Simulation summary

We ran HSE06 with spin-orbit coupling where it matters, over all directions on Cd2BeO3 in Cmc21 and found that its conduction-band effective mass is 0.30 m₀.

When rhombohedral In24Sc7LaS48 in R3, #146 is calculated with r²SCANh, the calculated band gap is 2.4 eV.

We ran r2SCAN meta-GGA on Hf9W4B in P63/mmc and found that its volume per atom is 19 Å³/atom.

When the (20-3) surface of monoclinic InSb2S4I in C2/m, #12 is calculated with r2SCAN meta-GGA, the surface formation energy is 0.1 J/m².

When UN (Fm-3m) is measured, the band gap is 0 eV (a metal, no gap). We ran DFT (PBEsol) on cubic UN in Fm-3m, #225 and found that its calculated band gap is 0.0 eV.

We ran HSE06 hybrid DFT on monoclinic Cd3Cu2Cl8 in C2/m, #12 and found that its calculated minimum direct energy gap is 3.25 eV.

We ran HSE06 hybrid DFT on MgCd2O3 in Cmc21 and found that its net spin moment is 0.0 μ_B/atom.

We ran r²SCAN+rVV10, against HSE06's band edges on Mn(i) in cubic RuO4 in P-43n, #218 and found that its donor energy level below the bottom of the conduction band is 0.40 eV and its depth of the defect's deepest level from the nearer band edge is 1.35 eV.

We ran r2SCAN meta-GGA on TaVO4 in I41md and found that its average surface energy of the equilibrium crystal shape is 1.18 J/m² and its flatness of the equilibrium crystal habit is 1.

We ran r²SCAN+rVV10 on LiGe3AsTe5 in R3m and found that its shear elastic modulus is 24 GPa and its Young's modulus E is 60 GPa.

We ran r²SCAN+rVV10 on LaMg5Ga2 in Immm and found that its B_0 is 51 GPa.

We ran r²SCAN+rVV10 on the (001) surface of tetragonal Bi2Ag2La in P4/nmm, #129 and found that its workfunction is 3.7 eV.

We ran r2SCAN meta-GGA on triclinic LaBN2 in P-1, #2 and found that its hydrogenic donor binding energy is 96.3 meV, its hydrogenic donor radius is 3.7 Å and its effective static dielectric constant seen by a point charge is 20.7.

When triclinic Sn7Fe8MnLa8Ca8O48 in P1, #1 is calculated with r²SCAN+U, the net spin moment is 0.0 μ_B/atom.

When the (001) surface of monoclinic Pd5CuSe8 in C2/m, #12 is calculated with r2SCAN meta-GGA, the surface formation energy is 0.4 J/m².

When rhombohedral ScY3O6 in R-3, #148 is calculated with r²SCAN+rVV10, the B_0 is 159 GPa.

We ran DFT-LDA on body-centered cubic Mo and found that its average formation energy E_f for a vacancy set is 2.94 eV.

We ran r²SCAN+rVV10 on CdGeSbAs in Cc and found that its B_0 is 56 GPa.

We ran r2SCAN meta-GGA on tetragonal CuNiUSi2 in I-4m2, #119 and found that its maximum local magnetic moment is 2.19 Bohr magnetons, its saturation magnetic polarisation J_s is 0.00 T, its unsigned degree of spin polarisation at E_F is 0.00 % and its energy by which FM order is favored over the best competing order is -38 meV per magnetic atom.

We ran r2SCAN meta-GGA on the (111) surface of tetragonal AlZn2Ta in P4/mmm, #123 (remark: on (111), next to Ta) and found that its DFT-r2SCAN reaction barrier for CH4 dissociation from the adsorbed molecular precursor is 0.70 eV, its r2SCAN E_act for surface dissociation of CH4 (gas-phase initial state) is 0.58 eV and its E_TS for CH4 dissociation in r2SCAN is 0.58 eV.

When monoclinic Ca4DyO10B3 in Cm, #8 is calculated with G0W0 from r²SCAN (remark: 4f levels left out), the one-shot GW band gap is 7.43 eV.

Experiment gives TiB (Pnma) a density of 4.5 g/cm³ and a cohesive energy of 279 kcal/mol (298 K). We ran r2SCAN meta-GGA on CrB-type TiB (non-spin-polarized) and found that its mass density is 4.60 g/cc, its cohesive energy of the solid is 6.33 eV atom⁻¹ and its density of states at the Fermi level is 0.464 per eV per atom.

When tetragonal CrTa2 in I4/mmm, #139 is calculated with r²SCAN+rVV10, the mass density is 14.57 g/cc, the E_hull (compound itself excluded from the hull) is 58 meV/atom, the cohesive energy of the solid is 6.75 eV atom⁻¹ and the density of states at the Fermi level is 0.86 per eV per atom.

When triclinic Ti16Fe12CuCa3O48 in P1, #1 is calculated with r²SCAN+U (remark: the magnetic order is undecided), the maximum local magnetic moment is 3.97 Bohr magnetons, the saturation magnetic polarisation J_s is 0.10 T and the energy by which FM order is favored over the best competing order is -1 meV per magnetic atom.